Simulation summary

compound, symmetry, system, theory, remark, result, lab value
NiMnAl₂, "P4/mmm, #123", -, PBE, -, density of states N(E) averaged over approximately EF ± 0.2 eV 0.462 states/eV per atom; ⟨vF⟩ 4.141 10⁵ m/s; spin polarization P close to the Fermi level -21.84 %; maximum atom-resolved spin moment 2.195 μB, -
Sr3ZrSn2O9, P4/mmm, -, rigid-ion Morse (force field), -, mean atomic volume 13.8 A^3/atom, -
WMoS4, -, "sheet, +1% uniaxial strain in its plane, at right angles to a shortest lattice vector", MS2, -, ionization potential 5.96 eV, -
Cu₄Cr₅Ge₄, "I4/m, #87", -, PBE, -, formation energy 0.08 eV/atom, -
In7P6As, Cm, -, PBE, doubtful: it includes the strain energy of another functional's geometry, formation energy -0.25 eV/atom, -
TaAgO₃, "R-3c, #167", +3% uniaxial strain along [1-100], PBEsol, -, mean atomic volume 12.0 A^3/atom, unstrained TaAgO3 (R3c): volume 12.10 Å³/atom (diffraction)
Ti₂HfPb₃O₉, "Cmmm, #65", at 8 GPa, BLYP, doubtful, CBM effective mass 0.76 m₀, -
NiWO4, P2/c, +1.5% uniaxial strain along [001], PBEsol+U, -, magnetic moment 0.33 Bohr magnetons per atom, -
In₆PAs₃Sb₂, "P3m1, #156", -1.2% biaxial strain in the (0001) plane, SevenNet-0 (machine-learned potential), -, mean atomic volume 24.8 A^3/atom, -
ilmenite-type TiZnO₃, -, -, rigid-ion Morse (force field), -, mean atomic volume 10.4 A^3/atom, -
willemite-II Si3N4, I-43d, -2% uniaxial strain along [111], GFN1-xTB (tight binding), -, lowest zone-center optical phonon frequency (negative if imaginary) 232.2 cm⁻¹, -
rock-salt AgCl, Fm-3m, "+1.6% uniaxial strain along [001], other dimensions held", PBE, -, average nearest-neighbor distance ⟨dNN⟩ 2.803 Å; minimum distance from Ag to its nearest neighbors 2.803 Å; longest Ag bond length in the first coordination shell 2.848 Å, -
CSi₇, "P3m1, #156", at 1.5 GPa, MEAM (force field), -, mean atomic volume 17.2 A^3/atom, -
Zn₄MgO₅, "P3m1, #156", -0.5% biaxial strain in the (0001) plane, PBEsol, -, a-axis length 3.232 Å; length of lattice vector c 26.09 Å; ρ 5.147 g cm⁻³; average nearest-neighbor distance ⟨dNN⟩ 1.969 Å; minimum distance from Mg to its nearest neighbors 1.957 Å; longest Mg bond length in the first coordination shell 1.981 Å, -
Ti₂P₂As₃Br₃, "Cm, #8", on the lattice of Ti2P2As3I3, PBE+D3(BJ), -, average nearest-neighbor distance ⟨dNN⟩ 2.396 Å; first-shell ⟨d⟩ at the Br site 2.889 Å, -
GaIn₂LuO₆, "R3, #146", -, vdW-DF-cx, doubtful, orientationally averaged effective hole mass (harmonic average) 2.241 m₀, -
Fe₅Sc, "P6/mmm, #191", at 2 GPa, PBEsol, -, magnetic moment 1.45 Bohr magnetons per atom, -
In₂LuLaO₆, "R32, #155", -, r2SCAN, doubtful: it includes the strain energy of another functional's geometry, formation energy -2.73 eV/atom, -
GaInN₂, "P6₃mc, #186", at 8 GPa, GW (G0W0 from PBE), -, calculated smallest direct gap 1.109 eV, "In0.5Ga0.5N (alloy, wurtzite, P63mc): band gap 1.75 eV (film, 295 K, optical absorption)"
SnHf₂O₆, "P-3m1, #164", at 2.5 GPa, PBEsol, -, mean atomic volume 10.6 A^3/atom, -
In₃PAs₂, "I-4m2, #119", -, SevenNet-l3i5 (machine-learned potential), -, formation energy -0.23 eV/atom, -
SrZrO3, Pnma, "+1.5% uniaxial strain along [010], other dimensions held", PBEsol, -, average nearest-neighbor distance ⟨dNN⟩ 2.183 Å; minimum distance from Zr to its nearest neighbors 2.094 Å; longest Zr bond length in the first coordination shell 2.116 Å, -
Sn2SiGe3, Cm, +1.5% uniaxial strain along [010], LDA, -, calculated electronic band gap 0.00 eV, -
wurtzite GaAs, P63mc, +0.75% uniaxial strain along [0001], PBE, without LO-TO splitting, highest optical phonon frequency at Γ 245 cm⁻¹, "GaAs (P63mc): highest zone-centre phonon 267 cm⁻¹ (nanostructure, Raman scattering at room temperature)"
Ba2LaRuS6, R-3, at 1.5 GPa, PBE, -, a-axis length 7.284 Å; length of lattice vector c 16.65 Å; ρ 4.603 g cm⁻³; average nearest-neighbor distance ⟨dNN⟩ 2.568 Å; first-shell ⟨d⟩ at the S site 2.368 Å, -
Co₃Rh, "P-6m2, #187", -, PBEsol, -, density of states N(E) averaged over approximately EF ± 0.4 eV 1.144 states/eV per atom; maximum atom-resolved spin moment 1.616 μB, -
SnGe₃SSe₂Te, "Pmm2, #25", -, PBEsol, -, "ρ 5.734 g cm⁻³; average nearest-neighbor distance ⟨dNN⟩ 2.698 Å; a-axis length 3.988 Å; cell length b 5.737 Å; length of lattice vector c 8.279 Å; ⟨dNN⟩ (Ge site, 6-fold coordination) 2.863 Å", -
Pd₂CoFe₉, "P4/mmm, #123", +0.75% biaxial strain in the (001) plane, EAM (force field), -, mean atomic volume 12.1 A^3/atom, -
SiS₂, "P4₂/nmc, #137", -, PET-MAD-S 1.6+D3(BJ) (machine-learned potential), -, lowest zone-center optical phonon frequency (negative if imaginary) 45.14 cm⁻¹, -
BAs, "P6₃mc, #186", on the lattice of BP, revPBE+D3(BJ), without LO-TO splitting, highest optical phonon frequency at Γ 891 cm⁻¹, "unstrained BAs (zinc blende, F-43m): highest zone-centre phonon 698 cm⁻¹ (single crystal, 294 K, Raman spectroscopy)"
PbSn₃SeS₃, "Immm, #71", -, SevenNet-l3i5 (machine-learned potential), -, S-wave velocity of the polycrystalline material 1.962 km/s; Debye temperature ΘD from the average sound velocity 220.2 K, -
L12 Sn₃La, -, -, r2SCAN, -, mean atomic volume 27.7 A^3/atom, volume 27.34 Å³/atom (diffraction)